First-principles data

r²SCAN gives CdZnSbAs (space group P212121, No. 19) (temperature: 300) a lattice thermal conductivity in its best direction at 300 K by the Boltzmann equation in r2SCAN of 1.82 W/(m K), a mean lattice thermal conductivity with one isotope of each element at 300 K by the Boltzmann equation in r2SCAN of 1.63 W/(m K), a share of the heat-carrying phonons' scattering that is by four-phonon collisions at 300 K by the Boltzmann equation in r2SCAN of 10.0 %, a free path beyond which half of the heat is carried at 300 K by the Boltzmann equation in r2SCAN of 82.9 nm, a lattice thermal conductivity along a at 300 K by the Boltzmann equation in r2SCAN of 1.41 W/(m K) and a lattice thermal conductivity along b at 300 K by the Boltzmann equation in r2SCAN of 1.64 W/(m K). HSE06 with spin-orbit coupling gives CuGa2AsSe2 (space group I-4m2, No. 119) a calculated band gap of 0.81 eV. r²SCAN predicts that Li4TaNb3O12 (space group R3) has a calculated band gap of 4.00 eV. In experiments on LiNb0.75Ta0.25O3 (alloy, R3c), the band gap is 4.1 eV (diffuse reflectance). r²SCAN+rVV10 gives a (01-12)-oriented surface of α-GeTe (space group R3m, No. 160) a surface energy of 0.37 J/m2. DD-RSH-CAM with spin-orbit coupling gives InSe2 (space group C2/m, No. 12) a calculated excess of the least direct gap over the band gap by DD-RSH-CAM of 0.31 eV. phonons at Γ and the response to a field (r²SCAN+U) gives Cu3BO3 (space group R-3c, No. 167) (temperature: 600, bands: hse06, carriers: holes, doping: 19) a static permittivity, as AMSET was given it of 7.1 and a polar phonon's effective energy of 29 meV. r²SCAN predicts that BeW6O12 (space group P1, No. 1) has a bulk modulus of 134 GPa. r²SCAN gives Ga3AlO6 (space group R3, No. 146) a density of 5.88 g/cm³, an energy above competing phases of 18 meV/atom and a cohesive energy of 5.26 eV/atom. r²SCAN predicts that Cu7Al (space group Fm-3m, No. 225) has a volume of 11.8 Å³/atom. HSE06 gives Ca4ZnAl2Si3Te2 (space group P63/mmc) a net magnetic moment of 0.00 μB/atom. GGA-PBEsol predicts that TiW6Re3 (space group P4/mmm, No. 123) has a volume of 15.3 Å³/atom. r²SCAN predicts that RhPTe (space group P213) has a density of 7.79 g/cm³, an energy above competing phases of 27 meV/atom and a cohesive energy of 4.28 eV/atom. r²SCAN+rVV10 predicts that Pb2AsS (space group R-3m, No. 166) has a density of 8.36 g/cm³, an energy above competing phases of 121 meV/atom, a cohesive energy of 3.34 eV/atom and a states at Fermi level of 0.69 per eV per atom. GGA-PBEsol predicts that a (10-10)-oriented surface of AgTiS2 (space group P63/mmc, No. 194) has a work function of 4.89 eV. Ziman's formula (on r²SCAN's electron-phonon coupling, with PBEsol's spin-orbit correction) gives antiperovskite Lu3InN (spin-orbit: if heavy) a rise of the phonon-limited resistivity with temperature at 300 K in r2SCAN, with any correction for spin-orbit coupling of 0.377 % per K. AMSET without the carriers' screening of phonons (r²SCAN's bands fitted to HSE06's, with spin-orbit coupling) predicts that Ag3Sn2Ge3P6 (space group I-43m, No. 217) (temperature: 900, bands: hse06, carriers: electrons, doping: 19) has a mobility of electrons at 900 K by AMSET of 136 cm²/(V s), a mobility of electrons at 900 K by AMSET along the second-best axis of 136 cm²/(V s), a share of polar phonons in the pure crystal's scattering of electrons at 900 K of 90 %, a rate at which polar phonons scatter electrons in the pure crystal at 900 K of 27.7 per ps, a mobility with 10¹⁹ electrons per cm³ at 900 K by AMSET of 117 cm²/(V s) and a conductivity with 10¹⁹ electrons per cm³ at 900 K by AMSET of 347 S/cm. r²SCAN predicts that a (100)-oriented surface of Ba3SrSc2Ta2O12 (space group P42/mcm, No. 132) has a surface energy of 1.21 J/m2. r²SCAN gives BeHg6 (space group R-3) a volume of 23.6 Å³/atom. Boltzmann equation in PET-OMat, on a structure that the potential relaxed and DFT didn't predicts that BaCeAs2 (space group Fd-3m, No. 227) (temperature: 300) has a mean lattice thermal conductivity at 300 K by the Boltzmann equation in a learned potential of 5.67 W/(m K), a lattice thermal conductivity in its best direction at 300 K by the Boltzmann equation in a learned potential of 5.67 W/(m K), a lattice thermal conductivity in its worst direction at 300 K by the Boltzmann equation in a learned potential of 5.67 W/(m K), a ratio of the best direction's lattice thermal conductivity to the worst's at 300 K by the Boltzmann equation in a learned potential of 1.00, a mean lattice thermal conductivity with one isotope of each element at 300 K by the Boltzmann equation in a learned potential of 5.70 W/(m K) and a mean width of the phonons, as a share of their frequency, at 300 K by the Boltzmann equation in a learned potential of 0.80 %. r²SCAN predicts that AlGe (space group Pbca, No. 61) has a density of 4.10 g/cm³, an energy above competing phases of 58 meV/atom and a cohesive energy of 3.68 eV/atom. r²SCAN+rVV10 predicts that Cs2Si2Te5 (space group P213) has a bulk modulus of 11 GPa. r²SCANh gives Ag6Cd3Sb4Se9S3 (space group R3, No. 146) a formation energy of -0.37 eV/atom. r²SCAN gives Mg3B4O (space group R3m, No. 160) a net magnetic moment of 0.00 μB/atom. r²SCAN+U predicts that Li2FeRhO4 (space group P2/m, No. 10) has a shear modulus of 66 GPa and a Young's modulus of 170 GPa. r²SCANh gives monoclinic SrNb2O6 a calculated band gap of 4.39 eV. When SrNb2O6 (P21/c) is measured, the band gap is 4.18 eV (powder, UV-vis diffuse reflectance absorption edge). GGA-PBEsol gives Na2LiMgB6C6 (space group P312) a net magnetic moment of 0.00 μB/atom. r²SCAN gives Hf4Ta8BiSb2As (space group Pmm2, No. 25) a formation energy of -0.30 eV/atom. r²SCAN+rVV10 predicts that Ge4Te3S (space group R-3m, No. 166) has a bulk modulus of 28 GPa. r²SCAN+DMFT at 600 K, paramagnetic, with an assumed rate for phonons gives pyrite-type RuO2 (double counting: following, bands: r2scan, kelvin: 600) (remark: with mostly assumed scattering) a resistivity at 600 K by DMFT of 96 μΩ cm and a Seebeck coefficient at 600 K by DMFT of 6 μV/K. Meep, on r²SCAN+rVV10 gives PaRu3C (space group Pm-3m, No. 221) a wire-grid extinction ratio at 365 nm of 48.8 dB and a wire-grid transmittance at 365 nm of 58 %. vdW-DF-cx predicts that Ga2Se3 (space group Cmc21) has a density of 5.12 g/cm³ and an energy above competing phases of 36 meV/atom. r²SCAN+U, with independent particles predicts that Nb3V2O6 (space group P63/mcm) has a film's extinction coefficient k at 365 nm of 1.78 and a film's refractive index n at 365 nm of 2.82.